CdRuY2 [P4/mmm] was studied in r2SCAN+rVV10, where its volume per atom equals 22.6 Å³/atom.

Within DFT-r2SCAN, AgInTi4 [P4/mmm] is found to have a volume per atom of 17.9 Å³/atom.

Within DFT-r2SCAN, Cu2In2TeS3 [C2] is found to have a volume per atom of 23.2 Å³/atom.

Within DFT-r2SCAN, GeHg2P4Si [I-4] is found to have a volume per atom of 21.8 Å³/atom.

Within DFT-r2SCAN, AgV3O8 [P21/m] is found to have a volume per atom of 12.4 Å³/atom.

Within r2SCAN+rVV10, InS6Sc3 [I4_1/amd] is found to have a volume per atom of 22.7 Å³/atom.

ordered Hf0.5Zr0.5Mo2 [F-43m] was studied in DFT-r2SCAN, where its volume per atom equals 18.1 Å³/atom.

Pd5Te [C2/m] was studied in r2SCAN+rVV10, where its volume per atom equals 15.7 Å³/atom.

Ca3MgSe4 [P4/mmm] was studied in HSEsol, where its volume per atom equals 24.2 Å³/atom.

AlLuPt [P-62m] was studied in DFT-r2SCAN, where its volume per atom equals 18.8 Å³/atom.

GaNaTe2 [I-42d] was studied in DFT-r2SCAN, where its volume per atom equals 33.8 Å³/atom.

Mg2TeI2 [R-3m] was studied in HSE06+D3, where its volume per atom equals 29.1 Å³/atom.

Within DFT-r2SCAN, Al2CuIr [Cmme] is found to have a volume per atom of 13.3 Å³/atom.

CuGaMg2S4 [Pmn2_1] was studied in DFT-HSE06, where its volume per atom equals 20.9 Å³/atom.

Cu2Te3Ti [C2/m] was studied in r2SCAN+rVV10, where its volume per atom equals 23.1 Å³/atom. In the lab, it shows a volume of 22.98 Å³/atom (diffraction).

Within DFT-r2SCAN, Hf3NPb [Cmcm] is found to have a volume per atom of 18.5 Å³/atom.